DFT results

Q: What does r2SCAN give for LuAlC (P2_1/m, monoclinic)?
A: The lattice constant a is 3.334 Å, the lattice constant b is 4.887 Å, the lattice constant c is 5.887 Å, the density is 7.725 g/cm³, the mean distance to the nearest neighbour is 2.157 Å and the mean distance from Al to its 2 nearest neighbours is 2.050 Å.

Q: What does r2SCAN give for paramontroseite VO2 (Pnma)?
A: The lattice constant a is 9.289 Å, the lattice constant b is 2.835 Å and the lattice constant c is 4.807 Å.
In experiments on it, a = 9.446 Å (quoted from Muller and Joubert, on the paper's own axes).

Task: estimate the r2SCAN result for K2Cu2GeS4 (P2/c, monoclinic).
Answer: lattice constant a 7.077 Å, lattice constant b 5.339 Å and lattice constant c 11.11 Å

Q: What does r2SCAN give for Ga2Al2AsSb3 (Cm, monoclinic)?
A: The lattice constant a is 7.414 Å, the lattice constant b is 4.280 Å and the lattice constant c is 28.00 Å.

Task: estimate the PBEsol result for MgFePd6 (P4/mmm).
Answer: lattice constant a 3.865 Å and lattice constant c 7.723 Å

Task: estimate the r2SCAN result for SnSi8C (Cm).
Answer: lattice constant a 19.77 Å, lattice constant b 3.742 Å, lattice constant c 5.350 Å, density 3.094 g/cm³, mean distance to the nearest neighbour 2.215 Å and β of the conventional cell 105.4 °

Task: estimate the r2SCAN result for Rh2NiAl4 (R-3m, rhombohedral).
Answer: lattice constant a 4.139 Å, lattice constant c 20.03 Å, density 6.244 g/cm³, mean distance to the nearest neighbour 2.497 Å and shortest distance between two atoms 2.459 Å

Q: What does r2SCAN give for Al replacing Hg in Cs2CrHg2Br4 (I4/mmm, tetragonal) (1 in 8)?
A: The lattice constant a is 8.268 Å, the lattice constant c is 9.121 Å, the mean distance from the doped site to its 2 nearest neighbours is 2.688 Å and the change in volume per atom is -0.869 %.

Task: estimate the r2SCAN result for Li replacing Mg (site 2 of 3) in Mg5RhCu4 (P4/mmm, tetragonal) (1 in 20).
Answer: lattice constant a 3.130 Å, lattice constant c 15.28 Å, mean distance from the doped site to its 8 nearest neighbours 2.603 Å and change in volume per atom -0.791 %

Task: estimate the r2SCAN result for Fe5Pt2PdNi2 (P4mm).
Answer: lattice constant a 2.670 Å and lattice constant c 18.02 Å

Task: estimate the r2SCAN result for BaCaPb (Pnma, orthorhombic).
Answer: lattice constant a 8.951 Å, lattice constant b 5.356 Å, lattice constant c 9.744 Å, density 5.468 g/cm³, mean distance to the nearest neighbour 3.394 Å and shortest distance between two atoms 3.279 Å

Q: What does r2SCAN give for S substituting for O (site 2 of 3) in Sr2MnGe2O7 (P-421m) (1 in 28)?
A: The lattice constant a is 8.308 Å, the lattice constant c is 5.396 Å, the mean distance from the doped site to its nearest neighbour is 2.110 Å and the change in volume per atom is 2.147 %.

Task: estimate the PBEsol result for CoCu2 (I4/mmm, tetragonal).
Answer: lattice constant a 2.452 Å and lattice constant c 11.02 Å

Task: estimate the r2SCAN result for Bi replacing S (site 4 of 5) in MgZn7S5Te3 (Cm, monoclinic) (1 in 10).
Answer: lattice constant a 27.40 Å, lattice constant b 4.082 Å, lattice constant c 7.062 Å, mean distance from the doped site to its 4 nearest neighbours 2.658 Å and change in volume per atom 2.830 %

Q: What does r2SCAN give for Ti replacing Zr (14-fold site) in Zr3AlN (Cmcm, orthorhombic) (1 in 18)?
A: The lattice constant a is 3.358 Å, the lattice constant b is 11.55 Å, the lattice constant c is 8.927 Å, the mean distance from the doped site to its 2 nearest neighbours is 2.214 Å and the change in volume per atom is -1.034 %.

Task: estimate the PBEsol result for a (001)-oriented film of MnAsSe (about 8 Å thick (on the ordered crystal's own axes)).
Answer: lattice constant a 5.952 Å, lattice constant b 5.997 Å, mean distance to the nearest neighbour 2.298 Å and height between the outermost atoms 6.462 Å

Q: What does r2SCAN give for Zn replacing Cu (site 4 of 4) in Co2PtCu4Al3 (P3m1, trigonal) (1 in 12)?
A: The lattice constant a is 4.068 Å, the lattice constant c is 10.02 Å, the mean distance from the doped site to its 11 nearest neighbours is 2.705 Å and the change in volume per atom is 0.513 %.

Q: What does r2SCAN give for Sb replacing C in Sc4C3 (I-43d, cubic) (1 in 12)?
A: The lattice constant a is 7.412 Å, the mean distance from the doped site to its 4 nearest neighbours is 2.650 Å and the change in volume per atom is 8.857 %.

Q: What does r2SCAN give for V5Sn (Cmmm, orthorhombic)?
A: The lattice constant a is 4.347 Å, the lattice constant b is 12.48 Å, the lattice constant c is 3.195 Å, the density is 7.154 g/cm³, the mean distance to the nearest neighbour is 2.551 Å and the shortest distance between two atoms is 2.507 Å.

Task: estimate the r2SCAN result for Ge replacing Sn in Pd6SnBi2 (Cm, monoclinic) (1 in 4).
Answer: lattice constant a 5.705 Å, lattice constant b 5.706 Å, lattice constant c 10.98 Å, mean distance from the doped site to its 12 nearest neighbours 2.791 Å and change in volume per atom -0.712 %

Task: estimate the PBEsol result for ZnTa2N4 (Fd-3m, cubic).
Answer: lattice constant a 8.700 Å, density 9.749 g/cm³, mean distance to the nearest neighbour 2.054 Å and mean distance from Ta to its 6 nearest neighbours 2.089 Å

Task: estimate the r2SCAN result for Sn replacing Sc in ordered Sc0.5In0.5N (Pmc2_1, orthorhombic) (1 in 8).
Answer: lattice constant a 3.552 Å, lattice constant b 6.105 Å, lattice constant c 5.572 Å, mean distance from the doped site to its 4 nearest neighbours 2.096 Å and change in volume per atom 1.164 %

Q: What does r2SCAN give for V substituting for Ga in hexagonal InGaO3 (P63/mmc) (1 in 6)?
A: The lattice constant a is 3.327 Å, the lattice constant c is 12.07 Å, the mean distance from the doped site to its 5 nearest neighbours is 1.958 Å and the change in volume per atom is 0.626 %.

Q: What does PBEsol give for Cu substituting for Co in L12 TaCo3 (Pm-3m) (1 in 24)?
A: The lattice constant a is 3.594 Å, the mean distance from the doped site to its 12 nearest neighbours is 2.560 Å and the change in volume per atom is 0.433 %.

Task: estimate the r2SCAN result for BaPt2Al2 (Cmme, orthorhombic).
Answer: lattice constant a 6.188 Å, lattice constant b 6.484 Å and lattice constant c 10.48 Å

Q: What does r2SCAN give for Se replacing S (next to 1 Ag, 1 Sc and 2 Sn) in ScAgSnS4 (Imma, orthorhombic) (1 in 16)?
A: The lattice constant a is 7.589 Å, the lattice constant b is 7.662 Å, the lattice constant c is 10.82 Å, the mean distance from the doped site to its 4 nearest neighbours is 2.708 Å and the change in volume per atom is 0.883 %.

Task: estimate the r2SCAN result for BaCo2Ga9 (P6/mmm, hexagonal).
Answer: lattice constant a 7.834 Å and lattice constant c 3.950 Å

Task: estimate the r2SCAN result for Si substituting for As (site 1 of 3) in B6PAs3Sb2 (P3m1) (1 in 12).
Answer: lattice constant a 3.464 Å, lattice constant c 17.03 Å, mean distance from the doped site to its 4 nearest neighbours 2.058 Å and change in volume per atom -0.357 %

Q: What does r2SCAN give for SrAuP (P-6m2, hexagonal)?
A: The lattice constant a is 4.335 Å, the lattice constant c is 12.80 Å, the density is 7.547 g/cm³, the mean distance to the nearest neighbour is 2.759 Å and the shortest distance between two atoms is 2.503 Å.

Q: What does r2SCAN give for I replacing S (site 2 of 3) in ordered Mg0.2Cd0.8S (I-4m2, tetragonal) (1 in 15)?
A: The lattice constant a is 4.182 Å, the lattice constant c is 29.49 Å, the mean distance from the doped site to its 4 nearest neighbours is 3.001 Å and the change in volume per atom is 3.914 %.

Task: estimate the HSE06+D3 result for scandium iodide (ScI3) (R-3, rhombohedral).
Answer: lattice constant a 7.244 Å, lattice constant c 21.18 Å, density 4.405 g/cm³, mean distance to the nearest neighbour 2.882 Å and mean spacing of the layers 7.061 Å
As measured, it has a = 7.135, c = 20.36 Å (BiI3 type) and a density of 4.7 g/cm³.

Q: What does r2SCAN give for Sr2Pd3Ge (R-3m, rhombohedral)?
A: The lattice constant a is 5.766 Å and the lattice constant c is 12.73 Å.